Calculated properties

MACE-MPA-0 (machine-learned potential) run on C4Ge2PbSi5 (space group No. 146) finished: C44 = 30.26 GPa, Poisson's ratio (Voigt–Reuss–Hill average) = 0.327, isotropic aggregate VP = 5.418 km s⁻¹, S-wave velocity of the polycrystalline material = 2.746 km s⁻¹, θD from the mean sound velocity = 372.0 K
PBEsol run on CMn3Sn (space group No. 221), (001)-plane biaxial strain: +2%, cell clamped out of plane finished: density of electronic states g(E) within roughly 0.2 eV on either side of the Fermi level = 0.944 states/eV per atom, spin polarization P close to the Fermi level = -23.83 %, maximum local spin moment = 1.248 μB [experiment: unstrained CMn3Sn (cubic antiperovskite, Pm-3m): ordered moment 2.4 μB (powder, for Mn, neutron diffraction)]
WC run on L10 iron platinum, biaxial ε∥ = -1.6%, (001) plane finished: V/N = 13.3 Å3/atom [experiment: unstrained FePt (P4/mmm): volume 13.80 Å³/atom (diffraction)]
PBE run on HfSe3, sheet finished: E_vac − E_VBM = 5.15 eV
PBEsol run on CoCuZr2 (space group No. 6), [001] axis strained uniaxially by -1.5% finished: V/N = 16.4 Å3/atom
HSE06 run on HfSe2Te2V, two-dimensional (2D) nanosheet, uniaxially strained by +2% along a shortest lattice vector finished: calculated electronic band gap = 0.00 eV
PBE run on CuLi2O8W2 (space group No. 2), uniaxially strained by +3% along [100], zero transverse strain (remark: doubtful) finished: hole conductivity effective mass (directional harmonic mean) = 1.586 mₑ
CHGNet 0.3.0 (machine-learned potential) run on H2NiO2 (space group P3m1) (remark: not the ground state; doubtful: it includes the strain energy of another functional's geometry) finished: energy relative to the P-3m1 phase = 175.8 meV/atom